Simulation summary

According to DFT-PBEsol, RhCo4 in Immm, orthorhombic has a net magnetic moment μ of 1.45 Bohr magnetons per atom.
According to HSE06@PBE, the (10-10) h-BN-type magnesium oxide surface (15.1 Å thick layer) has a conduction band minimum below the vacuum level of 1.85 eV. Measurements on MgO (rocksalt, Fm-3m) find an electron affinity of 0.85 eV (300 K).
According to DFT (LDA), the (010) surface of MgAl2 in Cmmm (18.9 Å film) has an electron work function of 3.98 eV.
According to DFT-PBEsol, FeNiSe2 in P-3m1 has an electronic DOS in a window of about ±0.2 eV centered on the Fermi energy of 1.053 states/eV per atom, an average electron speed at the Fermi level of 2.602 10⁵ m/s, a Hill shear modulus of 43.59 GPa, a Young's modulus E in the Hill approximation of 119.1 GPa, a c11 of 218.6 GPa and a c12 of 123.5 GPa.
According to DFT-PBE, ScTiN2 in P4/mmm has an electronic DOS in a window of about ±0.4 eV centered on the Fermi energy of 0.283 states/eV per atom.
At the PET-OMat-S (machine-learned potential) level, the (1 0 0) marcasite-type ruthenium diarsenide surface (8.2 Å thick layer) shows a surface energy of 1.79 J/m^2.
At the DFT-r2SCAN level, Ge5C3 in P-43m, cubic shows a formation energy from the elements of 0.57 eV per atom.
At the DFT-HSE06 level, a neutral Cl vacancy in β-MgCl2 in P-3m1 (under +1% of biaxial strain in the (0001) plane, 72-atom cell) shows a calculated largest gap near EF of 3.829 eV, a calculated E_LUMO − E_HOMO of 1.794 eV, a total magnetic moment per cell of 1 Bohr magnetons and a highest spin magnetic moment among all atomic sites of 0.033 Bohr magnetons. Measurements on undoped MgCl2 (R-3m) find a band gap of 9.2 eV.
At the DFT-PBE level, InGaAlP3 in Cm, monoclinic shows a me* of 0.12 m_e.
According to DFT-PBEsol, the (0 0 1) MnP-type nickel germanide surface (8.8 Å thick layer) has an electronic DOS in a window of about ±0.2 eV centered on the Fermi energy of 0.513 states/eV per atom.
At the rSCAN level, TaAg3 in I4/mmm, tetragonal shows an electronic DOS in a window of about ±0.4 eV centered on the Fermi energy of 0.464 states/eV per atom.
At the DFT-PBE level, the (1 0 0) ZrTiGeSi3 surface in C2, monoclinic (6.6 Å thick layer) shows a calculated band gap of 0.00 eV.
At the DFT (LDA) level, MgCdZn2Si2O8 in C2, monoclinic (remark: doubtful: it includes the strain energy of another functional's geometry) shows a formation energy from the elements of -2.47 eV per atom.
At the DFT-PBEsol level, Hg2STe in P3m1 shows a lattice parameter a of 4.381 Å, a unit-cell edge length c of 7.204 Å, a volumetric mass density of 7.778 g/cm^3, an avg. NN distance rNN of 2.620 Å and a min. internuclear distance of 2.539 Å.
At the r2SCAN+rVV10 level, an atomically thin sheet of TiS2 (titanium disulfide) in P-3m1, trigonal (1-layer-thick film) shows a cleaving energy of 0.34 J/m^2.
According to DFT-PBE, Au2Ag7In2Sn in Amm2, orthorhombic has a formation energy from the elements of 0.02 eV per atom.
At the DFT-PBE level, a neutral As vacancy (VAs) (next to 4 Al) in GaAl2PAs2 in P3m1, trigonal (biaxially strained by +1.5% in the (0001) plane (ordered-cell indices), supercell of 24 atoms) shows a mean outward displacement of first-shell atoms from the defect site of -0.180 Å and a largest host-atom relaxation distance of 0.458 Å.
According to r2SCAN+D3(BJ), an atomically thin sheet of alpha-arsenic telluride (thickness of 2 layers) has a reciprocal of the direction-averaged inverse hole effective mass of 0.236 m_e.
At the DFT-PBE level, the (0001) hexagonal close-packed ruthenium surface (6.4 Å thick layer) (remark: doubtful: it includes the strain energy of another functional's geometry) shows a surface energy of 2.53 J/m^2.
At the DFT-PBE level, the (1 0 0) surface of TiSiO4 (titanium orthosilicate) in C2/m, monoclinic (13.3 Å thick layer) shows a calculated band gap of 1.41 eV.
According to DFT-PBEsol, the (1 0 1) BaCr2As2 surface in I4/mmm, tetragonal (7.6 Å thick layer) (remark: not the ground state) has a net magnetic moment μ of 1.14 Bohr magnetons per atom.
At the PBE+D3(BJ) level, NbW3Te8 in Pm, monoclinic shows a lattice parameter a of 6.369 Å, a unit-cell edge length b of 3.502 Å, a unit-cell edge length c of 13.27 Å, a volumetric mass density of 9.365 g/cm^3, an avg. NN distance rNN of 2.751 Å and a β (conventional cell) of 94.05 degrees.
According to HSE03, HgTe in F-43m has a calculated band gap of 0.00 eV. When it is measured, the band gap is 0 eV (a semimetal, at an unstated temperature).
According to DFT (LDA), the (0001) alpha-titanium surface in P6_3/mmc, hexagonal (6.8 Å thick layer) has an electronic DOS in a window of about ±0.2 eV centered on the Fermi energy of 1.949 states/eV per atom.
According to PBE+U, the (001) surface of NiWO4 in P2/c (5.0 Å film) (remark: doubtful: it includes the strain energy of another functional's geometry) has a surface energy of 0.99 J/m^2.
According to LAK, a neutral Si vacancy (VSi) (site 1 of 2) in Si2SnGeO8 in Cmm2, orthorhombic (24-atom simulation cell) has a total magnetic moment per cell of 4 Bohr magnetons and a highest spin magnetic moment among all atomic sites of 0.600 Bohr magnetons.
At the DFT (LDA) level, an atomically thin sheet of NbSSe in P6_3mc, hexagonal (thickness of 2 layers) shows an electronic DOS in a window of about ±0.2 eV centered on the Fermi energy of 0.907 states/eV per atom.
According to DFT-PBEsol, Zr4C3N in Pm-3m, cubic has a volumetric mass density of 6.895 g/cm^3, an avg. NN distance rNN of 2.320 Å, a lattice parameter a of 4.641 Å, an average distance from N to its 6 nearest neighbors of 2.320 Å and an average distance from C to its 6 nearest neighbors of 2.320 Å.
At the revPBE level, the (0 0 1) C54 titanium digermanide surface in Fddd, orthorhombic (6.6 Å thick layer) (remark: doubtful: it includes the strain energy of another functional's geometry) shows a surface energy of 1.39 J/m^2.
At the HSE06@PBE level, a (110)-cut slab of InAs (indium arsenide) (about 9 Å thick, with nitrogen in place of the outermost arsenic) (remark: doubtful: the gap is so narrow that the bands may be crossed or inverted) shows a calculated band gap of 0.09 eV.
According to DFT-r2SCAN, the (1 1 0) indium antimonide-I surface (4.7 Å thick layer) has an ionisation energy of 5.02 eV. As measured, it has an ionisation energy of 4.77 eV (single crystal, (110) face, 300 K, p-type, 5e14 cm-3, photoelectric emission).
According to PET-OMat-S+D3(BJ) (machine-learned potential), Sb6STe8 in C2/m, monoclinic has a Hill shear modulus of 15.12 GPa, a Young's modulus E in the Hill approximation of 37.96 GPa and a Poisson's ratio (Hill) of 0.256.